With DFT (r2SCAN), we obtain for a Hf$_\text{Nb}$ center in Nb$_{2}$IrRh (space group P4/mmm) (1 of 16 replaced) a density of states within about 0.4 eV of the Fermi energy of 0.771 states/eV per atom. Experimentally, Sr2Fe3O3Se2 (Pbam) has an ordered moment of 3.31 μB (for Fe, 20 K, neutron powder diffraction). With WC, we obtain for Sr$_{2}$Fe$_{3}$O$_{3}$Se$_{2}$ (space group Pbam) a density of states within about 0.4 eV of the Fermi energy of 0.517 states/eV per atom, a spin polarisation near the Fermi level of -66.58 % and a largest on-site spin moment of 3.453 μ_B. With DFT-PBEsol, we obtain for a Pt$_\text{Ir}$ center in Nb$_{3}$Ir (space group Pm$\bar{3}$n) (25% Pt substitution) a density of states within about 0.4 eV of the Fermi energy of 0.822 states/eV per atom. Calculations on a neutral O$_\text{i}$ center in Ta$_{4}$Rh$_{3}$ (space group P6/mmm) (28 atoms/cell) with r²SCAN+D3(BJ)-ATM (remark: doubtful: the average over energy may be far from the value at the Fermi level itself, and can even change the other way) yield a density of states within about 0.4 eV of the Fermi energy of 0.637 states/eV per atom.